We ran PBE on Cu3Au-type Pt3Cd (same cell size and shape as MnPt3) and found that its νH is 0.376, its vL (polycrystal) is 4.603 km/s, its polycrystalline shear wave velocity is 2.050 km/s and its Debye temperature (elastic) is 278.5 K.

We ran LDA on cubic BP and found that its νH is 0.126, its theoretical Vickers hardness (Hv, empirical model) is 25.96 GPa, its vL (polycrystal) is 11.45 km/s, its polycrystalline shear wave velocity is 7.489 km/s and its Debye temperature (elastic) is 1088 K. In experiments on BP (F-43m), the Poisson's ratio is 0.19, the microindentation hardness is 37 GPa (sphalerite (L.T.)) and the Debye temperature is 985 K.

We ran r²SCAN on rock salt PbSe and found that its νH is 0.260, its vL (polycrystal) is 3.361 km/s, its polycrystalline shear wave velocity is 1.915 km/s and its Debye temperature (elastic) is 205.1 K. In the lab, it shows a Poisson's ratio of 0.27 (polycrystal, PECS sintered), a longitudinal speed of sound of 3200 m/s (300 K, ultrasonic pulse-echo), a transverse speed of sound of 1750 m/s (300 K, ultrasonic pulse-echo) and a Debye temperature of 153 K (rock salt, ceramic, calorimetric, low-temperature heat capacity).

We ran PBE on L12 NiAu3 (space group Pm-3m) and found that its νH is 0.422, its vL (polycrystal) is 3.398 km/s, its polycrystalline shear wave velocity is 1.251 km/s and its Debye temperature (elastic) is 167.1 K.

We ran PBEsol on ZnTe and found that its νH is 0.294, its vL (polycrystal) is 3.803 km/s, its polycrystalline shear wave velocity is 2.054 km/s and its Debye temperature (elastic) is 224.9 K. As measured, ZnTe (F-43m) has a Poisson's ratio of 0.3, a longitudinal speed of sound of 3.8 km/s (298 K) and a Debye temperature of 223 K (zincblende, from elastic constants, low-temperature limit).

When cubic perovskite MnTlF3 is calculated with r²SCAN (remark: not the ground state), the νH is 0.333, the vL (polycrystal) is 4.121 km/s, the polycrystalline shear wave velocity is 2.063 km/s and the Debye temperature (elastic) is 278.3 K.

When GeSi7 (space group P-43m) is calculated with GFN1-xTB (tight binding), the νH is 0.270, the theoretical Vickers hardness (Hv, empirical model) is 6.724 GPa, the vL (polycrystal) is 7.508 km/s, the polycrystalline shear wave velocity is 4.214 km/s and the Debye temperature (elastic) is 496.1 K.

We ran r²SCAN on Y3InP4 (space group Pm-3m) and found that its νH is 0.244, its vL (polycrystal) is 5.858 km/s, its polycrystalline shear wave velocity is 3.409 km/s and its Debye temperature (elastic) is 397.5 K.

We ran PBEsol on pyrite TiO2 and found that its νH is 0.320, its vL (polycrystal) is 9.315 km/s, its polycrystalline shear wave velocity is 4.797 km/s and its Debye temperature (elastic) is 755.8 K. When TiO2 (rutile, P42/mnm) is measured, the Poisson's ratio is 0.28, the longitudinal speed of sound is 9.15 km/s (polycrystal) and the transverse speed of sound is 5.137 km/s (single crystal, 298 K, Hill average from single-crystal constants, ultrasonic pulse). When TiO2 (tetragonal) is measured, the Debye temperature is 758 K (4 K).

When Mo is calculated with PBEsol, the νH is 0.305, the vL (polycrystal) is 6.538 km/s, the polycrystalline shear wave velocity is 3.460 km/s and the Debye temperature (elastic) is 463.0 K. Experiment gives it a Poisson's ratio of 0.32 (isotropic), a longitudinal speed of sound of 6300 m/s (typical value), a transverse speed of sound of 3.47 km/s (ultrasonic) and a Debye temperature of 377 K (b.c.c., 298 K).

When In3Lu (space group Pm-3m) is calculated with PBE, the νH is 0.312, the vL (polycrystal) is 3.104 km/s, the polycrystalline shear wave velocity is 1.623 km/s and the Debye temperature (elastic) is 185.9 K. As measured, In3Lu (Pm-3m) has a Debye temperature of 151 K (single crystal, Grüneisen-Bloch fit to resistivity).

We ran LAK on Ge and found that its νH is 0.173, its theoretical Vickers hardness (Hv, empirical model) is 7.965 GPa, its vL (polycrystal) is 5.187 km/s, its polycrystalline shear wave velocity is 3.260 km/s and its Debye temperature (elastic) is 368.9 K. In the lab, it shows a Poisson's ratio of 0.207 (isotropic average of measured elastic constants), a Vickers hardness of 780 kgf/mm² (diamond), a longitudinal speed of sound of 5.32 km/s, a transverse speed of sound of 3.1 km/s (293 K) and a Debye temperature of 360 K (diamond type).

We ran PBEsol on MgAgAs-type SnAuLu and found that its νH is 0.290, its vL (polycrystal) is 3.711 km/s, its polycrystalline shear wave velocity is 2.018 km/s and its Debye temperature (elastic) is 234.0 K.

When YB6 (space group Pm-3m) is calculated with PBE, the νH is 0.292, the vL (polycrystal) is 8.748 km/s, the polycrystalline shear wave velocity is 4.738 km/s and the Debye temperature (elastic) is 734.9 K. Experiment gives it a Debye temperature of 922 K.

When rock salt SrO is calculated with LDA, the νH is 0.245, the vL (polycrystal) is 5.988 km/s, the polycrystalline shear wave velocity is 3.480 km/s and the Debye temperature (elastic) is 452.8 K. Experiment gives SrO (Fm-3m) a Poisson's ratio of 0.21 (cubic, 293 K, polycrystal average from single-crystal data), a longitudinal speed of sound of 5.674 km/s (rock salt, single crystal, 300 K, Hill average from single-crystal constants, ultrasonic pulse), a transverse speed of sound of 3.49 km/s (240 K, Hill average of single-crystal elastic constants) and a Debye temperature of 446 K (rock salt, calorimetric, from very high temperature heat capacity).

We ran r²SCAN on half-Heusler BiNiY (space group F-43m) and found that its νH is 0.242, its vL (polycrystal) is 4.264 km/s, its polycrystalline shear wave velocity is 2.488 km/s and its Debye temperature (elastic) is 291.6 K.